DFT results

Q: What does optB88-vdW give for InFe5Mn2 (I4/mmm) (in the unit cell of Mn2Fe5Al)?
A: The magnetic moment per atom is 1.2 μ_B/atom.

Q: What does MACE-MPA-0 (machine-learned potential) give for Sc5In3 (P4/mmm)?
A: The formation energy from the elements is -0.3 eV atom⁻¹.

Task: estimate the r²SCAN-L result for MoGd2O2 (I4/mmm) (+2% [001] uniaxial strain).
Answer: magnetic moment per atom 3.6 μ_B/atom

Q: What does DFT-HSE06 give for Zn2Hg3S5 (I-4m2) (in the unit cell of Cd3Zn2S5)?
A: The strong-absorption onset (α = 10 μm⁻¹) is 2.747 eV, the reflectivity at 589 nm is 22.80 %, the 589 nm refractive index is 2.775, the extinction coefficient at 589 nm is 0.357, the 193 nm refractive index is 2.736 and the extinction coefficient at 193 nm is 1.041.

Q: What does MACE-MPA-0 (machine-learned potential) give for BeAs2 (C2/c) ((001) in-plane biaxial strain of +1.6%)?
A: The strain energy is 3.446 meV per atom and the mean in-plane stress (negative in compression) is 1.738 GPa.

Task: estimate the DFT-HSE06 result for Cu2Ni3Ir (P-3m1) (remark: doubtful).
Answer: formation energy from the elements 0.0 eV atom⁻¹

Q: What does DFT-HSE06 give for GaSc4N5 (I-4m2) (in the unit cell of In4GaN5)?
A: The calculated direct band gap is 3.433 eV.

Q: What does DFT-r2SCAN give for Zn2Pd3Nb (P4/mmm)?
A: The formation energy from the elements is -0.5 eV atom⁻¹.

Q: What does GFN1-xTB (tight binding) give for Pb3CdSe2Te2 (R-3m) (-1.5% biaxial strain in the (11-20) plane)?
A: The volume is 27 A^3/atom.

Q: What does DFT-PBEsol give for WScF6 (Fm-3m)?
A: The compression modulus is 105 GPa.

Q: What does DFT-HSE06 give for akimotoite (magnesium metasilicate) (R-3)?
A: The a-axis length is 4.724 Å, the lattice constant c is 13.55 Å, the crystallographic density Dx is 3.820 g/cm³, the mean nearest-neighbour (NN) spacing is 1.808 Å, the distance from silicon to the closest atom in its first coordination shell is 1.763 Å and the largest Si–ligand distance in the first coordination shell is 1.821 Å.
Experimentally, it has a = 4.728, c = 13.559 Å (ilmenite type) and a density of 3.807 g/cm³ (ilmenite, 298 K).

Task: estimate the DFT (LDA) result for Mo3Ag (Pm-3n) (remark: doubtful: it includes the strain energy of another functional's geometry).
Answer: formation energy from the elements 0.4 eV atom⁻¹

Q: What does DFT-PBEsol give for Rb2HgSnSe4 (I-42m) (on the lattice of K2HgSnSe4)?
A: The compression modulus is 29 GPa.

Task: estimate the DFT-PBEsol result for Bi2GeO5 (Cmc2_1) ((001) in-plane biaxial strain of -1.5%).
Answer: volume 14 A^3/atom
Measurements on unstrained Bi2GeO5 (Cmc21) find a volume of 14.46 Å³/atom (diffraction).

Q: What does GLLB-SC give for Ge3Cl2Br4 (P-3m1) ((0001) in-plane biaxial strain of +2.4%)?
A: The average electron effective mass is 0.51 m_0.

Q: What does DFT-PBEsol give for Sr2HfSe4 (P21/m) (on the lattice of Ba2HfSe4)?
A: The hole eff. mass (directional harmonic avg.) is 1.099 m_0.

Q: What does DFT-r2SCAN give for calcium metavanadate (CaV2O6) (C2/m) (remark: doubtful)?
A: The average electron effective mass is 6.27 m_0.

Task: estimate the DFT-PBEsol result for PbLi4P2 (R-3m).
Answer: volume 19 A^3/atom

Task: estimate the SevenNet-0 (machine-learned potential) result for Ga2CrAs2 (Ibam).
Answer: isotropic shear modulus μ (Hill approximation) 27.82 GPa, E_Hill 75.20 GPa, Poisson's ratio (Hill) 0.352, polycrystalline longitudinal elastic wave velocity vl 4.306 km s⁻¹, isotropic aggregate VS 2.059 km s⁻¹ and Debye temperature from elastic constants 266.7 K

Task: estimate the AM05 result for InFeLu2 (P4/mmm) (in the unit cell of Sc2FeIn).
Answer: calculated energy band gap 0.0 eV

Q: What does DFT-r2SCAN give for Ga4NP2As (Cm) (-1.5% [001] uniaxial strain)?
A: The a-axis length is 12.35 Å, the lattice parameter b is 3.754 Å, the lattice constant c is 6.370 Å, the crystallographic density Dx is 4.921 g/cm³, the mean nearest-neighbour (NN) spacing is 2.170 Å and the distance from nitrogen to the closest atom in its first coordination shell is 1.974 Å.

Task: estimate the DFT-r2SCAN result for Au6BBi2 (Fm-3m) (remark: doubtful).
Answer: average DOS within approximately ±0.2 eV of the Fermi level 0.370 states/eV per atom

Q: What does DFT-HSE06 give for ZnZrMg (P4/nmm)?
A: The compression modulus is 65 GPa.

Q: What does DFT-PBEsol give for AlAuV4C2 (P-6m2)?
A: The volume is 12 A^3/atom.

Q: What does DFT-r2SCAN give for Ga6P3AsSb2 (P3m1)?
A: The volume is 23 A^3/atom.

Task: estimate the rVV10 result for Ni3PtS6 (R3).
Answer: formation energy from the elements -0.4 eV atom⁻¹

Task: estimate the DFT-r2SCAN result for PbCaBa (Pnma) ((100) in-plane biaxial strain of -1%).
Answer: a-axis length 9.008 Å, lattice parameter b 5.303 Å, lattice constant c 9.645 Å, crystallographic density Dx 5.545 g/cm³, mean nearest-neighbour (NN) spacing 3.374 Å and distance from calcium to the closest atom in its first coordination shell 3.254 Å

Q: What does EAM (force field) give for NiPd2Co2 (I4mm)?
A: The compression modulus is 173 GPa.

Task: estimate the DFT (LDA) result for In4Ga4Se7Te (P3m1) (remark: doubtful: the gap is so narrow that the bands may be crossed or inverted).
Answer: calculated direct band gap 0.144 eV

Task: estimate the DFT-r2SCAN result for NiCuAl4 (P3m1) (-1% biaxial strain in the (10-10) plane).
Answer: average DOS within approximately ±0.2 eV of the Fermi level 0.306 states/eV per atom and mean in-plane stress (negative in compression) -2.272 GPa

Q: What does DFT-HSE06 give for Cd5Mg3Se6Te2 (R3m)?
A: The calculated direct band gap is 1.051 eV.

Q: What does r²SCAN+D3(BJ) give for C6H4BrNO (P2_1) (P = 3 GPa) (remark: doubtful: this method may have relaxed the cell to another structure than the given one)?
A: The a-axis length is 6.657 Å.
As measured, C6H4BrNO (P21) has a = 6.436, b = 3.837, c = 12.878 Å (single crystal, 100 K, single-crystal diffraction, on the paper's own axes).